Calculations on YLF (LiYF4) with GW (G0W0 from r2SCAN) yield a calculated E_g of 11.7 eV. In the lab, it shows a band gap of 10.3 eV (scheelite, single crystal). Calculations on substitutional In on the Ge site (site 4 of 4) in Ge4C in P-1 (1 in 24) with DFT (r2SCAN) yield a substitutional energy of 1.0 eV. With hybrid DFT (HSE06), we obtain for substitutional Ta on the Sc site (site 1 of 5) in Sc12TiAl3 in P4/mmm (1 in 24) a density of electronic states g(E) within roughly 0.4 eV on either side of the Fermi level of 0.984 states/eV per atom. With DFT (r2SCAN), we obtain for neutral Hf on the Al site (next to 3 Al, 1 Hf and 12 Mn) in HfMn8Al3 in P3m1 (36-atom cell, from the pure elements) (remark: doubtful) a formation enthalpy of -0.5 eV. With MS-PBEl, we obtain for Ni2GeO4 in Fd-3m a maximum atom-resolved spin moment of 1.661 μB. Experimentally, it has an ordered moment of 2.2 μB (spinel, for Ni, neutron diffraction). Calculations on neutral interstitial N in cubic Hf3N4 (28-atom cell) with DFT (LDA) yield a total spin magnetic moment of the cell of 0.988 μB and a maximum atom-resolved spin moment of 0.141 μB. Calculations on CsRb3Pt2Bi4 in Amm2 with evGW0@PBEsol yield a calculated E_g of 0.6 eV. Calculations on ScRh6As4 in P-6m2 with SCAN yield a density of electronic states g(E) within roughly 0.4 eV on either side of the Fermi level of 0.505 states/eV per atom. Calculations on the neutral W vacancy in NbO-type WN (48-atom cell) with DFT (PBEsol) yield a density of electronic states g(E) within roughly 0.4 eV on either side of the Fermi level of 0.268 states/eV per atom. With DFT (r2SCAN), we obtain for beta-NaFeO2-type LiInS2 (100) (3.4 Å film) an electron affinity of 3.5 eV. With DFT (r2SCAN), we obtain for Cd substituting for Pd (next to 3 Ag and 9 Pd) in Pd6Ag2Cu3 in R-3m (16.7% Cd) a density of electronic states g(E) within roughly 0.4 eV on either side of the Fermi level of 0.531 states/eV per atom. With TM, we obtain for GaNbO4 (001) in P2/c (12.4 Å film) (remark: doubtful: it includes the strain energy of another functional's geometry) a surface energy of 1.5 J/m^2. With DFT (r2SCAN), we obtain for a neutral Pd vacancy in MgPd3In3 in R-3m (28-atom cell) a mean radial shift ⟨Δr⟩ of the defect's first neighbours (negative if inward) of -0.017 Å and a largest displacement of a host atom of 0.063 Å. Calculations on ordered Sn0.2Ge0.6Si0.2 in Cm with DFT (r2SCAN) (remark: doubtful: a label or description may not fit the structure that was computed) yield an a-axis lattice constant of 7.106 Å, a lattice constant b of 4.107 Å and a lattice parameter c of 16.96 Å. Calculations on the neutral Fe vacancy in SrAcFeO4 in I4mm (35-atom cell, from the pure elements) with r2SCAN+rVV10 (remark: doubtful: it includes the strain energy of another functional's geometry) yield a formation enthalpy of 3.4 eV. With r2SCAN+D3(BJ), we obtain for Ta5WRu4 in P4/mmm an E_form of -0.3 eV per atom. Calculations on CoPt4Ni4 (100) in I4/mmm (15.8 Å film) with DFT (r2SCAN) yield an average distance from each atom to its closest neighbor of 2.553 Å, a height difference between the highest and lowest nuclei in the film of 14.56 Å and a closest atom–atom distance of 2.368 Å. Calculations on ordered Hg0.4Zn0.6S in Imm2 with DFT (PBEsol) (remark: without LO-TO splitting) yield a highest phonon wavenumber at q = 0 (without LO–TO splitting) of 325 cm-1. Calculations on the neutral Sr vacancy (12-fold site) in Ruddlesden-Popper Sr3Mn2O7 (48-atom cell) with r2SCAN+rVV10 (remark: not the ground state) yield a total spin magnetic moment of the cell of 26 μB and a maximum atom-resolved spin moment of 2.531 μB. Calculations on Sc4WRu5 (110) in P4/mmm (8.9 Å film) with HISS yield a calculated E_g of 0.0 eV. Calculations on a neutral H interstitial in Zr3Mo3N4 in R32 (40-atom cell, from the pure elements) with optB88-vdW (remark: doubtful: it includes the strain energy of another functional's geometry) yield a formation enthalpy of 0.1 eV. Calculations on Sn2GeTe4 in P-1 with HSE03 yield a density of electronic states g(E) within roughly 0.4 eV on either side of the Fermi level of 0.345 states/eV per atom. With DFT (r2SCAN), we obtain for neutral Zr on the Ti site in Zr2TiAl3 in P6_3/mmc (36-atom cell) a density of electronic states g(E) within roughly 0.4 eV on either side of the Fermi level of 0.847 states/eV per atom. With BLYP, we obtain for RuRh2 (11-20) in P-3m1 (6.7 Å film) (remark: doubtful: it includes the strain energy of another functional's geometry) a surface energy of 1.9 J/m^2. With DFT (LDA), we obtain for substitutional W on the Cu site in 3R-YCuO2 (1 in 13) (remark: doubtful: it includes the strain energy of another functional's geometry) a substitutional energy of 2.0 eV. Calculations on ZrRh3Ge2 (10-10) in P6_3/mmc (11.0 Å film) with r2SCAN+SOC yield a vacuum work function of 4.6 eV. With hybrid DFT (HSE06), we obtain for half-Heusler VRuSb (110) (12.7 Å film) a calculated direct gap E_g,dir of 0.826 eV. With MACE-MPA-0 (machine-learned potential), we obtain for LiCl in P4_2/mnm an E_form of -1.9 eV per atom. In experiments on LiCl (Fm-3m), the formation enthalpy is -408.5 kJ/mol (compiled standard enthalpy). Calculations on the (110) surface of Zr5TaZn4 in P4/mmm (4.7 Å film) with DFT (r2SCAN) (remark: doubtful) yield a density of electronic states g(E) within roughly 0.2 eV on either side of the Fermi level of 1.174 states/eV per atom. Calculations on the (101) surface of Cu2PSe4 in I-42m (9.7 Å film) with MS-B86bl yield a density of electronic states g(E) within roughly 0.2 eV on either side of the Fermi level of 0.785 states/eV per atom. With hybrid DFT (HSE06), we obtain for Cu substituting for Ir in La2IrGe3 in P6/mmm (1 in 4) a density of electronic states g(E) within roughly 0.4 eV on either side of the Fermi level of 0.355 states/eV per atom. Calculations on AgBSe2 (110) in I-42d (10.0 Å film) with r2SCAN+D3(BJ)-ATM yield a surface energy of 0.3 J/m^2.